## LiI (Fm-3m)
PBEsol results
atomic volume: 25.7 A^3/atom
experiment: volume 27.00 Å³/atom (diffraction)

## hP12-WB₂ (#194)
revPBE+D3 results
cell length a: 2.980 angstrom
unit cell dimension c: 13.938 angstrom
experiment: a = 2.985, c = 13.878 Å (W2B5 type, arc-melted, X-ray powder diffraction)

## tetragonal TlInSe₂
PBEsol results
bulk elastic modulus: 30 GPa

## C15 GdFe2 (Fd-3m)
rVV10 results
atomic volume: 16.2 A^3/atom

## hexagonal close-packed Zr
revTPSS results
single-crystal elastic constant C33: 176 GPa
single-crystal elastic constant C44: 26.8 GPa
single-crystal elastic constant C66: 41.0 GPa
experiment: C33 164.8 GPa (single crystal, ultrasonic), C44 32 GPa (single crystal, ultrasonic), C66 35.3 GPa (α, single crystal, 298 K)

## TmNi₂B₂C (#139)
PBE+D3 results
atomic volume: 10.4 A^3/atom

## olivine LiNiPO₄
revPBE+D3 results
remark: D3 may have made this false; in its own antiferromagnetic order
total magnetic moment per atom: 0.00 μ_B/atom

## B2 NiAl (Pm-3m)
optB86b-vdW results
rigidity modulus μ of the isotropic aggregate: 74.6 GPa
E (polycrystalline average): 195 GPa
Poisson's ratio (polycrystalline average): 0.305
single-crystal elastic constant C11: 216 GPa
single-crystal elastic constant C12: 142 GPa
single-crystal elastic constant C13: 142 GPa
experiment: shear modulus 76 GPa, Young's modulus 206 GPa (B2), Poisson's ratio 0.31 (CsCl type (B2)), C11 212 GPa (B2, single crystal, 298 K), C12 137 GPa

## GdAlO₃ perovskite (#62)
RPBE results
high-frequency relative permittivity: 4.48

## Sr2(VO)3(SeO3)5 (Pnma)
B3LYP results
spin moment at the V site: 0.70 μB

## Mn2SiO4 (Pnma)
optB88-vdW results
cell length a: 10.540 angstrom
b-axis length: 6.268 angstrom
unit cell dimension c: 4.919 angstrom
experiment: a = 10.599, b = 6.253, c = 4.901 Å (neutron powder diffraction, on the paper's own axes)

## (NH₄)₆Sb₄(SO₄)₃F₁₂ (#143)
HSE06, corrected for spin-orbit coupling results
remark: it relaxed far from the starting structure
calculated band gap: 5.54 eV

## AlSb
r2SCANh results
atomic volume: 29.3 A^3/atom
experiment: volume 28.86 Å³/atom (diffraction)

## mullite-type BiMn₂O₅
r2SCAN results
atomic volume: 11.6 A^3/atom
experiment: volume 11.59 Å³/atom (diffraction)

## UO2 (Fm-3m)
HSE06 results
calculated lowest direct bandgap: 2.44 eV
experiment: band gap 1.87 eV (approximate value)

## CsCl-type TlCl
HSE06, corrected for spin-orbit coupling results
calculated lowest direct bandgap: 2.77 eV
experiment: smallest direct gap 3.41 eV (CsCl structure, 4.2 K, X6+ to X6-)

## β-Ga₂Se₃ (#9), geometry optimized with r2SCAN
B3LYP results
calculated band gap: 2.36 eV
experiment: band gap 2.04 eV (β, 77 K, indirect, electroabsorption)

## Sc₅Pb₃ (#193)
BEEF-vdW results
formation enthalpy: -0.39 eV atom⁻¹
experiment: formation enthalpy -490 kJ/mol (give or take 0.03, by direct synthesis calorimetry)

## CrC6O6 (Pnma)
revTPSS results
remark: it relaxed far from the starting structure
atomic volume: 23.1 A^3/atom
experiment: volume 14.88 Å³/atom (11 K, diffraction)

## AgAlTe₂ (#122)
r2SCAN+D4 results
atomic volume: 30.3 A^3/atom
experiment: volume 29.31 Å³/atom (diffraction)

## Na₂SiO₃ (#36)
PET-MAD (a learned potential that was trained on r2SCAN), at its own relaxed structure and not DFT's results
atomic volume: 12.7 A^3/atom
experiment: volume 12.58 Å³/atom (diffraction)

## sinoite (Si₂ON₂)
SCAN results
rigidity modulus μ of the isotropic aggregate: 103 GPa
E (polycrystalline average): 247 GPa
Poisson's ratio (polycrystalline average): 0.201
single-crystal elastic constant C11: 325 GPa
single-crystal elastic constant C12: 78.5 GPa
single-crystal elastic constant C13: 52.2 GPa
experiment: shear modulus 100 GPa (ceramic, extrapolated to zero porosity, MgO additive, ultrasonic phase comparison), Young's modulus 230 GPa (ceramic, extrapolated to zero porosity, MgO additive, ultrasonic phase comparison), Poisson's ratio 0.2 (polycrystal, 100% dense, ultrasonic pulse-echo overlap and resonance)

## CdCl2-type NiI₂ (#166)
PBE0 results
formation enthalpy: -0.64 eV atom⁻¹
experiment: formation enthalpy -86 kJ/mol, or -0.297 eV/atom (hexagonal)

## Ba₃ThSe₇ (#44), geometry: r2SCAN-rVV10
B3LYP results
calculated lowest direct bandgap: 2.18 eV